DFT results

* InBr (indium bromide) (space group Cmcm): PBEsol a-axis lattice constant 4.472 angstrom, length of lattice vector b 12.033 angstrom, c 4.497 angstrom; vs experiment: a = 4.46, b = 12.39, c = 4.73 Å (diffraction, on the paper's own axes)
* half-Heusler DyNiSb: r²SCAN+D3 a-axis lattice constant 6.273 angstrom; vs experiment: a = 6.298 Å (MgAgAs type (half-Heusler))
* CaO (calcium oxide): MS2 a-axis lattice constant 4.796 angstrom; vs experiment: a = 4.81 Å (powder, X-ray diffraction)
* LiCrGe2O6 (space group P21/c): PBE0 a-axis lattice constant 9.519 angstrom, length of lattice vector b 8.744 angstrom, c 5.359 angstrom, crystallographic angle β 102.92 degrees; vs experiment: a = 9.792, b = 8.715, c = 5.335 Å (monoclinic pyroxene, low-temperature, 2 K, neutron powder diffraction, on the paper's own axes)